DFT results

| compound | symmetry | system | method | remark | result | measured |
|---|---|---|---|---|---|---|
| Sb$_{4}$S$_{3}$SeTe$_{2}$ | R3m, #160 | - | HSE06+D3(BJ) | - | calculated largest E$_{g}$ near the Fermi energy 0.500 eV; calculated highest occupied to lowest unoccupied eigenvalue gap 0.500 eV | - |
| Sr2SiS4 | P21/m | - | HSE06 | - | calculated largest E$_{g}$ near the Fermi energy 3.952 eV; calculated highest occupied to lowest unoccupied eigenvalue gap 3.952 eV | band gap = 4.35 eV (monoclinic P21/m, powder, diffuse reflectance) |
| SiP | - | Al on the Si site (AlSi) in a sheet, 1 in every 32 substituted | HSE06 | - | calculated largest E$_{g}$ near the Fermi energy 1.302 eV; net μ$_{spin}$ per cell 1 μB; largest local magnetic moment (spin contribution) 0.099 μB | - |
| CuAlTe$_{2}$ | I$\bar{4}$2d, #122 | Pt on the Al site (PtAl), 1 in every 10 substituted | PBEsol | - | calculated largest E$_{g}$ near the Fermi energy 0.758 eV; calculated highest occupied to lowest unoccupied eigenvalue gap 0.000 eV | undoped CuAlTe2 (I-42d): band gap = 2.06 eV (approximate) |
| ordered Ga$_{0.75}$Al$_{0.25}$P | P3m1, #156 | - | r2SCAN | - | calculated largest E$_{g}$ near the Fermi energy 1.718 eV; calculated highest occupied to lowest unoccupied eigenvalue gap 1.718 eV | - |
| Mg2CuAs2O8 | P-1 | neutral O vacancy (site 4 of 4), 26-atom cell | DD-r2SCANH | doubtful | calculated largest E$_{g}$ near the Fermi energy 4.978 eV | - |
| ScAl$_{5}$N$_{6}$ | P$\bar{4}$m2, #115 | neutral missing N atom (VN) (site 2 of 3), cell size N$_{atoms}$ = 48 | PBEsol | - | calculated largest E$_{g}$ near the Fermi energy 1.869 eV; calculated highest occupied to lowest unoccupied eigenvalue gap 0.000 eV | - |
| Sr$_{2}$CuO$_{2}$At | R$\bar{3}$m, #166 | - | PBEsol | - | calculated largest E$_{g}$ near the Fermi energy 2.140 eV; calculated highest occupied to lowest unoccupied eigenvalue gap 2.140 eV | - |
| MgAl$_{2}$O$_{4}$ | Cmcm, #63 | - | DD-r2SCANH | - | calculated largest E$_{g}$ near the Fermi energy 9.273 eV; calculated highest occupied to lowest unoccupied eigenvalue gap 9.273 eV | - |
| ZnAl$_{2}$SnO$_{6}$ | R3, #146 | neutral missing O atom (VO) (site 1 of 2), cell size N$_{atoms}$ = 40 | DSH | - | calculated largest E$_{g}$ near the Fermi energy 4.037 eV; calculated highest occupied to lowest unoccupied eigenvalue gap 4.037 eV | - |
| HgGa$_{2}$S$_{2}$Se$_{2}$ | C2, #5 | neutral missing Ga atom (VGa) (site 2 of 2), cell size N$_{atoms}$ = 35 | PBEsol | - | calculated largest E$_{g}$ near the Fermi energy 0.612 eV; calculated highest occupied to lowest unoccupied eigenvalue gap 0.179 eV | - |
| PbBiO$_{2}$F | P2$_{1}$/m, #11 | In on the Pb site (InPb), 1 in every 6 substituted | HSE06 | doubtful | calculated largest E$_{g}$ near the Fermi energy 1.244 eV | - |
| LiNbO3-type ZnGeO3 | R3c | Sn substituting for Ge, 1 in 8 | GW (G0W0 from HSE06) | - | calculated largest E$_{g}$ near the Fermi energy 4.326 eV; calculated highest occupied to lowest unoccupied eigenvalue gap 4.326 eV | - |
| c-Zr$_{3}$N$_{4}$ | - | Ni on the Zr site (NiZr), 1 in every 12 substituted | r2SCAN0 | doubtful: the cell isn't fully relaxed | calculated largest E$_{g}$ near the Fermi energy 0.707 eV; calculated highest occupied to lowest unoccupied eigenvalue gap 0.000 eV; net μ$_{spin}$ per cell 0.750 μB; largest local magnetic moment (spin contribution) 1.552 μB | undoped Zr3N4 (cubic Th3P4 type, I-43d): band gap = 1.6 eV (direct; spectroscopy combined with theory, soft X-ray spectroscopy) |
| AlZrTaO$_{6}$ | P4$_{2}$nm, #102 | neutral missing Ta atom (VTa), cell size N$_{atoms}$ = 36 | r2SCAN | - | calculated largest E$_{g}$ near the Fermi energy 2.260 eV; calculated highest occupied to lowest unoccupied eigenvalue gap 0.695 eV | - |
| ordered Rb$_{0.8}$K$_{0.2}$H | R$\bar{3}$m, #166 | - | HSE06 | - | calculated largest E$_{g}$ near the Fermi energy 3.978 eV; calculated highest occupied to lowest unoccupied eigenvalue gap 3.978 eV | - |
| AgZnGaS3 | Cm | Se substituting for S (next to 1 Ag, 1 Ga and 2 Zn), 1 in 18 | GW (G0W0 from r2SCAN) | - | calculated largest E$_{g}$ near the Fermi energy 1.965 eV; calculated highest occupied to lowest unoccupied eigenvalue gap 1.965 eV | - |
| LaZn$_{3}$N$_{3}$ | P6$_{3}$/mmc, #194 | neutral missing N atom (VN) (3-fold site), cell size N$_{atoms}$ = 42 | DD-RSH-CAM | - | calculated largest E$_{g}$ near the Fermi energy 0.660 eV; calculated highest occupied to lowest unoccupied eigenvalue gap 0.000 eV | - |
| cation-ordered rock salt Li$_{3}$NbO$_{4}$ | - | - | HSE06 | - | calculated largest E$_{g}$ near the Fermi energy 5.508 eV; calculated highest occupied to lowest unoccupied eigenvalue gap 5.508 eV | - |
| hexagonal ZnTiO$_{3}$ | - | As on the Zn site (AsZn), 1 in every 8 substituted | SOGGA | - | calculated largest E$_{g}$ near the Fermi energy 1.968 eV; calculated highest occupied to lowest unoccupied eigenvalue gap 0.000 eV | undoped ZnTiO3 (R-3): band gap = 3.1 eV |
| Mg$_{2}$SiO$_{4}$ | Cmc2$_{1}$, #36 | Cu on the Si site (CuSi), 1 in every 6 substituted | HSE06 | - | calculated largest E$_{g}$ near the Fermi energy 4.420 eV; calculated highest occupied to lowest unoccupied eigenvalue gap 1.529 eV; net μ$_{spin}$ per cell 1 μB; largest local magnetic moment (spin contribution) 0.536 μB | undoped Mg2SiO4 (forsterite, olivine, Pnma): band gap = 8.8 eV (approximate) |
| monoclinic HfMo$_{2}$O$_{8}$ | C2/c, #15 | Bi on the Hf site (BiHf), 1 in every 4 substituted | HISS | - | calculated largest E$_{g}$ near the Fermi energy 2.442 eV; calculated highest occupied to lowest unoccupied eigenvalue gap 1.019 eV; net μ$_{spin}$ per cell 1 μB; largest local magnetic moment (spin contribution) 0.207 μB | - |
| Zn3Ga2Se6 | R3 | B at the Zn position, 1 of 9 replaced | HSE06 | - | calculated largest E$_{g}$ near the Fermi energy 1.891 eV; calculated highest occupied to lowest unoccupied eigenvalue gap 0.000 eV | - |
| Fe$_{3}$Al$_{2}$Si$_{3}$ | P$\bar{1}$, #2 | - | DD-RSH-CAM | - | calculated largest E$_{g}$ near the Fermi energy 0.844 eV; calculated highest occupied to lowest unoccupied eigenvalue gap 0.844 eV | band gap = 0.18 eV (polycrystal, Arrhenius plot of resistivity) |
| Mg6VZnO8 | P4/mmm | neutral O vacancy (next to 5 Mg and 1 Zn), 32-atom cell | HSEsol | - | calculated largest E$_{g}$ near the Fermi energy 1.874 eV; calculated highest occupied to lowest unoccupied eigenvalue gap 1.874 eV; net μ$_{spin}$ per cell 6 μB; largest local magnetic moment (spin contribution) 2.367 μB | - |
| Ga2Te5 | I4/m | Al substituting for Te (4-fold site), 1 in 20 | HSE06 | - | calculated largest E$_{g}$ near the Fermi energy 1.195 eV; calculated highest occupied to lowest unoccupied eigenvalue gap 0.000 eV | Ga2Te5 (I4/m): smallest direct gap = 1.36 eV (film, optical absorption corrected for scattering) |
| RbBeF$_{3}$ | P2$_{1}$2$_{1}$2$_{1}$, #19 | neutral missing F atom (VF) (site 3 of 3), cell size N$_{atoms}$ = 40 | r2SCAN | - | calculated largest E$_{g}$ near the Fermi energy 5.590 eV; calculated highest occupied to lowest unoccupied eigenvalue gap 1.330 eV | - |
| Ge$_{4}$Si$_{27}$As | Cm, #8 | - | r2SCAN | - | calculated largest E$_{g}$ near the Fermi energy 0.407 eV; calculated highest occupied to lowest unoccupied eigenvalue gap 0.000 eV | - |
| CuPbF$_{6}$ | P$\bar{1}$, #2 | neutral missing Pb atom (VPb), cell size N$_{atoms}$ = 32 | HSE06 | doubtful | calculated largest E$_{g}$ near the Fermi energy 1.355 eV | - |
| ordered LiCl$_{0.5}$Br$_{0.5}$ | P$\bar{4}$m2, #115 | - | WC | - | calculated largest E$_{g}$ near the Fermi energy 5.102 eV; calculated highest occupied to lowest unoccupied eigenvalue gap 5.102 eV | - |
| Pb6SSeTe4 | P1 | Sn at the Pb position (next to 2 S and 4 Te), 1 of 18 replaced | HSE06 | - | calculated largest E$_{g}$ near the Fermi energy 1.026 eV; calculated highest occupied to lowest unoccupied eigenvalue gap 1.026 eV | - |
| MgTl$_{2}$Cl$_{4}$ | C2/m, #12 | O on the Cl site (OCl) (2-fold site), x_O = 12.5% | PBEsol | doubtful | calculated largest E$_{g}$ near the Fermi energy 2.522 eV | - |